Calculated properties

- LiLu₂CuSe₄ [Pm]: HSE computed minimum direct band gap 2.45 eV, computed band-gap energy (incl. SOC) 2.19 eV
- PbCd₂O₄ [Pbam]: HSE computed minimum direct band gap 1.27 eV
- arsenic monoxide [P2₁/c]: HSE computed minimum direct band gap 1.10 eV, computed band-gap energy (incl. SOC) 1.10 eV
- orthorhombic calcium hafnium oxide: HSE computed minimum direct band gap 6.17 eV, computed band-gap energy (incl. SOC) 6.11 eV
- CuHf₂N₃ [R3̄m]: HSE computed minimum direct band gap 2.65 eV, computed band-gap energy (incl. SOC) 2.38 eV
- LiCaAlN₂ [P1̄]: HSE computed minimum direct band gap 3.75 eV
- La₄RuW₅O₂₄ [P1]: HSE computed minimum direct band gap 3.03 eV, computed band-gap energy (incl. SOC) 2.57 eV, mass per unit volume 6.30 g cm⁻³, energy relative to competing phases 26 meV per atom
- Na2MoO4 [R-3]: HSE computed minimum direct band gap 6.20 eV, computed band-gap energy (incl. SOC) 6.18 eV [experimental value: Na2MoO4 (Fd-3m): optical gap 4.57 eV (absorption edge from [F(R)hv]^2 plot, UV-Vis diffuse reflectance)]
- Si₂O₃Te [P2₁]: HSE computed minimum direct band gap 4.00 eV, computed band-gap energy (incl. SOC) 3.94 eV
- Ca₁₆Si₃Sb₂Te₇ [P1]: r²SCAN computed minimum direct band gap 1.41 eV, computed band-gap energy (incl. SOC) 1.28 eV
- Rb2Zn3S4 [Ibam]: r2SCAN+rVV10 computed minimum direct band gap 3.31 eV
- Ge₅V₆O₂₅ [R3̄]: HSE computed minimum direct band gap 4.02 eV
- La2Ti3O9 [I4/mcm]: HSE computed minimum direct band gap 3.93 eV, computed band-gap energy (incl. SOC) 3.93 eV
- CaZn₂Sb₂ [P3̄m1]: HSEsol computed minimum direct band gap 0.45 eV, mass per unit volume 5.53 g cm⁻³, energy relative to competing phases -51 meV per atom [experimental value: band gap 0.26 eV (polycrystal, thermal gap from the Seebeck maximum)]
- LaLuO3 [Ibca]: HSE computed minimum direct band gap 5.03 eV, computed band-gap energy (incl. SOC) 5.00 eV, mass per unit volume 7.48 g cm⁻³, energy relative to competing phases 50 meV per atom [experimental value: LaLuO3 (Pnma): optical gap 5.6 eV (at an unstated temperature, on a single crystal)]
- Ac₃AgSiSe₇ [P6₃]: r2SCAN+rVV10 computed minimum direct band gap 2.33 eV